According to PBE, a (010)-cut slab of NbWMo (~9 Å thick, indexed on the ordered crystal's axes, outermost Mo replaced by Ta) has a mean NN distance of 2.736 Å, a separation of the outermost nuclei along the surface normal of 6.938 Å and a first-neighbor distance from a substitutional site to the film's host atoms of 2.733 Å.

According to PBEsol, monoclinic ordered Ge0.5Si0.5O2(001) surface (space group P2_1) (7.0-Å-thick slab) has a computed Eg^dir of 2.948 eV.

At the PBE level, orthorhombic CaAg(001) surface (space group Cmcm) (4.7-Å-thick slab) shows a mean NN distance of 2.979 Å, a distance between the top and bottom atomic planes of the slab of 2.254 Å and a minimum interatomic distance of 2.871 Å.

At the PBEsol level, a neutral Zn vacancy defect (Vac_Zn) in cubic ordered Cd0.75Zn0.25S (space group P-43m) (32-atom host supercell, chemical potentials taken from the elemental phases) shows a formation enthalpy of 4.27 eV.

According to LDA, an isolated sheet of monoclinic Sb2SeSTe (space group P2/m) (3 monolayers) has an ionization potential (IP) of 5.31 eV.

At the HSE06@PBE level, the (001) surface of rock-salt ZnO (space group Fm-3m) (6.4 Å film) shows a computed Eg^dir of 3.759 eV. When bulk ZnO (P63mc) is measured, the band gap is 3.4 eV.

At the LDA level, orthorhombic In2GaN3(100) surface (space group Cmc2_1) (5.2-Å-thick slab) shows an ionization potential (IP) of 5.09 eV.

At the PBEsol level, tetragonal Fe2Co2Ni3Pt (space group I4mm) shows an atomic volume of 11.3 Å³ per atom.

According to SevenNet-l3i5 (machine-learned potential), the (010) surface of FeCoB2 (space group Amm2) (4.3 Å film) has a surface energy γ of 2.98 J m-2.

According to LDA, the (110) surface of Ag (space group Fm-3m) (5.7 Å film) has a D(EF) of 0.319 states/eV per atom.

At the MACE-MPA-0 (machine-learned potential) level, Sb at the Ti position (Sb_Ti) in orthorhombic Pb3ZrTi2O9 (space group Cmm2) (on 1 of 4 sublattice sites) shows an energy of substitution of 5.81 eV.

According to PBEsol, germanium(001) surface (slab thickness 10.0 Å, H-passivated) has an excess energy per unit surface area vs. the bulk and free H2 molecules of 0.601 J m-2.

According to PBEsol, a neutral O vacancy defect (Vac_O) (site 9 of 10) in kyanite (Al2SiO5) (32-atom host supercell, chemical potentials taken from the elemental phases) has a formation enthalpy of 6.17 eV.

According to MS2, orthorhombic AuCu (space group Pmmn) has a near-Fermi-level density of states (DOS, window half-width ≈ 0.2 eV) of 0.271 states/eV per atom and an average band velocity magnitude at EF of 10.55 10⁵ m/s.

At the r²SCAN level, monoclinic InGa3Al2As6 (space group Pm) shows an E_form of -0.49 eV/atom.

According to LDA, a neutral Sc vacancy defect (Vac_Sc) in rhombohedral ScInO3 (space group R32) (simulation box of 40 atoms) has a M_tot per cell of 3 μB and a max. atomic spin moment ms of 0.458 μB.

According to PBEsol, the (111) surface of L12 TaCo3 (space group Pm-3m) (6.2 Å film) has a surface energy γ of 3.14 J m-2.

According to PBEsol, the (11-20) surface of Mg2Zn2S3Se (space group P3m1) (3.9 Å film) has a mean NN distance of 2.316 Å, a distance between the top and bottom atomic planes of the slab of 2.362 Å and a minimum interatomic distance of 2.205 Å.

At the MACE-MPA-0 (machine-learned potential) level, monoclinic La4Te3SO4 (space group Cm) shows a bulk elastic modulus of 73 GPa.

According to PBEsol, rhombohedral NbSiC2 (space group R3m) has a near-Fermi-level density of states (DOS, window half-width ≈ 0.2 eV) of 0.458 states/eV per atom and an average band velocity magnitude at EF of 3.427 10⁵ m/s.

At the PBE0 level, Fe at the Si position (Fe_Si) (site 2 of 2) in tetragonal ordered Hf0.5Zr0.5SiO4 (space group I-4m2) (x_Fe = 25%) (remark: doubtful) shows a computed largest Eg near the Fermi energy of 2.686 eV.

At the PET-OMat-S (machine-learned potential) level, a neutral Te-on-Zn antisite (site 1 of 3) in HgZn3Te4 (space group P3m1) (32-atom cell, from the pure elements) shows a formation enthalpy of 2.42 eV.

According to PET-OMat-S (machine-learned potential), orthorhombic In6AlAs4Sb3 (space group Imm2) has an isotropic shear modulus μ (Hill approximation) of 22.61 GPa and a modulus of elasticity (Hill average) of 57.97 GPa.

At the LDA level, a neutral C vacancy defect (Vac_C) in tetragonal lutetium nickel borocarbide (space group I4/mmm) (simulation box of 30 atoms) shows an average outward displacement of the defect's nearest neighbors of 0.009 Å and a maximum host-atom displacement Δr_max of 0.071 Å.